Calculated properties

formula & space group & system & method & remark & volume [Å³ per atom] & experimental value \\
\hline
rock salt GeS & - & - & r2SCAN+rVV10 & - & 19.4 & GeS (Pnma): volume = 20.48 Å³/atom (diffraction) \\
RhAuSn2 & P-3m1 & - & PET-OMat-S (machine-learned potential) & - & 21.4 & - \\
antifluorite Na$_2$O & - & -2.4% uniaxial strain parallel to [111] & PET-OMat-S+D3(BJ) (machine-learned potential) & - & 13.6 & unstrained Na2O (Fm-3m): volume = 14.25 Å³/atom (diffraction) \\
rhombohedral Sb & R-3m & - & AM05 & - & 30.0 & volume = 30.21 Å³/atom (299 K, diffraction) \\
FePdSi$_4$ & R$\bar{3}$m & under biaxial strain of -2.25% in the (0001) plane & r2SCAN & - & 13.8 & - \\
AlAs & - & under biaxial strain of -1% in the (111) plane & PBEsol & - & 22.6 & unstrained AlAs (F-43m): volume = 22.67 Å³/atom (diffraction) \\
InAl5P2As4 & Pmm2 & +2.4% biaxial strain in the (010) plane & PBEsol & - & 23.6 & - \\
PtPdSi2 & Pmc21 & +2% uniaxial strain along [001] & PET-MAD-S 1.6 (machine-learned potential) & - & 15.0 & - \\
CdZnSe$_2$ & P$\bar{4}$m2 & - & MACE-MPA-0 (machine-learned potential) & - & 26.8 & - \\
AuBiH$_4$ & Cmmm & external pressure of 4 GPa & rev-vdW-DF2 & - & 11.8 & - \\
Pb$_2$BiTaO$_6$ & Pmm2 & external pressure of 3 GPa & rev-vdW-DF2 & - & 16.1 & - \\
C54-TiSi$_2$ & - & - & PET-OMat-S (machine-learned potential) & - & 14.1 & volume = 14.14 Å³/atom (diffraction) \\
Pt$_3$RhAl$_4$ & R3 & - & MACE-MPA-0 (machine-learned potential) & - & 14.5 & - \\
HfZrO4 & Pmn21 & at 20 GPa & PBE & - & 11.7 & - \\
Ba$_2$CrO$_4$ & Pnma & - & PBE+U & - & 17.5 & Ba2CrO4 (Pna21): volume = 16.76 Å³/atom (diffraction) \\
Mn2SSe & P3m1 & -0.8% biaxial strain in the (10-10) plane & PBE & not the ground state & 24.4 & - \\